DFT results

TiFeIrIn (F-43m, #216); PBEsol; bulk modulus B0: 213 GPa
HgIn2SnI4 (C2/m); r2SCAN; crystal density: 5.687 g/cm3; average nearest-neighbor distance: 3.237 Å; lattice parameter a: 14.22 Å; unit cell dimension b: 4.680 Å; c: 10.10 Å; lattice angle β of the conventional cell: 113.4 degrees
Ga2AlN2P (Imm2, #44), +0.5% biaxial strain parallel to (100); B1WC; calculated bandgap energy: 1.01 eV
TiSn2O6 (P-31m, #162); r2SCAN; lowest zone-center optical phonon frequency (negative if imaginary): 83.89 cm-1; relative permittivity εr (electronic contribution, averaged over directions): 5.305; direction-averaged n(0): 2.303; optical anisotropy Δn (ne − no): -0.016
Al4GaNPAs3 (Cm, #8); GFN1-xTB (tight binding) (remark: without LO-TO splitting); top zone-centre optical mode: 485 cm-1
SiC (P-6m2, #187), pressure: 4 GPa; GFN1-xTB (tight binding); V/N: 14.0 Å3/atom; vs observed: SiC (R3m) at ambient pressure: volume 10.34 Å³/atom (diffraction)
Cd3Sn3S4Se2 (P3m1), on the lattice of Pb3Sn3S4Se2; PBEsol (remark: doubtful: the cells may differ in a second way, such as a distortion that only some of them made, so their differences needn't come from the stated change); lowest zone-center optical phonon frequency (negative if imaginary): -47.02 cm-1
PtCdAgZn (P4mm, #99), using the PtAuAgZn cell parameters; HSE03+SOC (remark: doubtful); avg. Fermi velocity vF: 9.892 10⁵ m/s
CaAg2As2 (P-3m1, #164); MACE-MPA-0 (machine-learned potential) (remark: doubtful: it relaxed to a cell whose proportions differ from the given one's by over 8%); bulk modulus B0: 46 GPa
YLu3Co4C4 (I-42m, #121); r2SCAN; ΔHf: -0.42 eV atom⁻¹
chalcopyrite CuInTe2; PET-MAD-S 1.6 (machine-learned potential) (remark: without LO-TO splitting); top zone-centre optical mode: 173 cm-1
Au2Sn (I4/mmm, #139); r2SCAN; V/N: 20.1 Å3/atom
Rb2ZrCl2I4 (C2/m), +1.5% biaxial strain in the (001) plane; DD-r²SCANH+SOC; calculated direct band gap: 4.130 eV
CuNb2Sb3 (P-4m2); PBEsol; bulk modulus B0: 135 GPa
wurtzite BAs, -0.5% biaxial strain parallel to (10-10); r2SCAN; elastic strain energy: 0.861 meV/atom; ⟨σ∥⟩ (tension positive): -1.949 GPa
TiSn3Te8 (P2/m, #10); HSE06; calculated bandgap energy: 0.00 eV
La3GaC (Pm-3m, #221), using the Gd3GaC cell parameters; PBEsol+U; mean density of states in a window of roughly ±0.2 eV centred on EF: 0.742 states/eV per atom
Nb3W3AlSn (R3, #146); r2SCAN; V/N: 16.9 Å3/atom
hexagonal MnCoGe, +1.6% biaxial strain parallel to (10-10); AM05; total magnetic moment per atom: 1.11 μ_B/atom; vs observed: unstrained MnCoGe (Ni2In type, P63/mmc): saturation moment per atom 0.9 μB
ScRh3B2 (P6/mmm, #191), using the YRh3B2 cell parameters; PBEsol+SOC; mean density of states in a window of roughly ±0.2 eV centred on EF: 0.422 states/eV per atom
MgSnTe2 (R-3m); PET-OMAD-S (machine-learned potential); Hill shear modulus: 23.94 GPa; Young's modulus (Voigt–Reuss–Hill average): 60.96 GPa; elastic modulus C11: 73.96 GPa; elastic modulus C12: 23.83 GPa; elastic modulus C13: 34.83 GPa; elastic modulus C33: 68.74 GPa
Al3BSb2As2 (Amm2, #38); PBEsol; V/N: 23.3 Å3/atom
KAgC2 (P4/mmm, #123); r²SCAN+D3(BJ)-ATM; V/N: 23.4 Å3/atom
AgCu3O2 (P2, #3); r2SCAN; hole effective mass mh* harmonically averaged over directions: 0.480 mₑ